Calculated properties

tetragonal hafnium(IV) oxide / GW (G0W0@r2SCAN) / theoretical bandgap: 6.3 eV; vs measured: HfO2 (P21/c): band gap = 5.9 eV
potassium sodium phosphide KNa2P in No. 225 / DFT-PBEsol (remark: doubtful) / static dielectric constant κ: 18
intermetallic TiAl5 in No. 65 / AM05 / density of states within about 0.4 eV of the Fermi energy: 0.601 states/eV per atom
PtSeTe in No. 12, (010) surface, 4.0 Å film / hybrid DFT (HSE06) / vacuum work function: 4.3 eV
MoPt2S5Te in No. 8 / r2SCAN+rVV10 (remark: doubtful) / effective mass of electrons: 0.32 m₀
magnesium vanadium iron oxide Mg6VFeO8 in No. 123 / DFT-PBEsol / density of states within about 0.4 eV of the Fermi energy: 0.293 states/eV per atom / spin polarisation of the electronic states near the Fermi level: -12.32 % / maximum site-projected spin moment: 3.190 μ_B
CaPtPb2O6 in Cmmm, neutral H interstitial, 30-atom cell / hybrid DFT (HSE06) / density of states within about 0.4 eV of the Fermi energy: 0.071 states/eV per atom
scandium bismuth telluride Sc5BiTe4 in No. 71, (010) surface, 8.8 Å film / DFT (r2SCAN) / theoretical bandgap: 0.0 eV